## LuVO4 (C2/c), Re substituting for Lu, 1 in 4
DFT (PBEsol) results
remark: doubtful: two programs disagree under PBEsol
highest spin moment of any atom: 1.148 μB

## Co<sub>6</sub>Pd(100) (I4/mmm), 5.1 Å film
r2SCAN+rVV10 results
highest spin moment of any atom: 2.115 μB

## RbCrSe<sub>2</sub> (R3m)
SCAN+rVV10 results
highest spin moment of any atom: 3.137 μB

## TaNbO<sub>5</sub> (Cc), Re-for-Ta substitution (Re<sub>Ta</sub>), 1 in 4
AK13 results
remark: doubtful: differences from other cells or methods may come from unequal k-meshes, smearings or other settings
highest spin moment of any atom: 1.669 μB

## iron carbodiimide (FeCN<sub>2</sub>) (P6<sub>3</sub>/mmc), (11-20) surface plane, 6.1 Å film
HSE06 hybrid DFT results
remark: not the ground state
highest spin moment of any atom: 3.412 μB

## Rb<sub>2</sub>NbVO<sub>2</sub>I<sub>8</sub> (P-1)
HSE06+D3(BJ) results
highest spin moment of any atom: 1.131 μB

## magnesium orthosilicate (Mg<sub>2</sub>SiO<sub>4</sub>) (P-3m1), Nb-for-Si substitution (Nb<sub>Si</sub>), 1 in 6
r2SCAN meta-GGA results
remark: doubtful
highest spin moment of any atom: 0.495 μB

## RbMnO2 (P-1)
rev-vdW-DF2+U results
remark: not the ground state
highest spin moment of any atom: 3.840 μB

## Cs2FeF6 (P-3m1), (11-20) surface, 12.2 Å film
r2SCAN meta-GGA results
highest spin moment of any atom: 3.281 μB

## Hf<sub>2</sub>VS<sub>6</sub> (R-3), free-standing 2D crystal, 1 layer
HSE06+D3(BJ) results
highest spin moment of any atom: 1.045 μB

## BaMnP<sub>2</sub>Se<sub>8</sub>(11-20) (P-3), 9.1 Å film
DFT (PBEsol) results
highest spin moment of any atom: 3.058 μB

## H<sub>8</sub>CdCuO<sub>4</sub>Cl<sub>4</sub> (P-1)
vdW-DF-cx results
highest spin moment of any atom: 0.536 μB

## Ca4IrO6 (R-3c)
r2SCAN+D3(BJ)-ATM results
highest spin moment of any atom: 0.505 μB
lab value: ordered moment 0.42 μB (for Ir, 4 K, neutron powder diffraction)

## CrGaSe<sub>3</sub> (Cmc2<sub>1</sub>)
optB88-vdW results
highest spin moment of any atom: 2.977 μB

## Ca2SnO4 (Pbam), Nb substituting for Sn, 1 in 4
r2SCAN meta-GGA results
remark: doubtful: differences from other cells or methods may come from unequal k-meshes, smearings or other settings
highest spin moment of any atom: 0.491 μB

## RbCl (R3m), S substituting for Cl (site 2 of 2), 12.5% S
PBEsol+SOC results
remark: doubtful: differences from other cells or methods may come from unequal k-meshes, smearings or other settings
highest spin moment of any atom: 0.491 μB